{"compound": "low cristobalite (silica)", "system": "under an applied pressure of 7.5 GPa", "experimental value": "SiO2 (P41212) at ambient pressure: volume 14.11 Å³/atom (10 K, diffraction)", "method": "PET-MAD-S 1.6 (machine-learned potential)", "volume [Å³ per atom]": 11.1}
{"compound": "germania (GeO2)", "space_group": "C2/c", "system": "biaxially strained by +0.8% in the (001) plane", "experimental value": "unstrained GeO2 (rutile, P42/mnm): band gap 4.6 eV (single crystal, spectroscopic ellipsometry)", "method": "GGA-PBEsol", "calculated band gap [eV]": 3.34}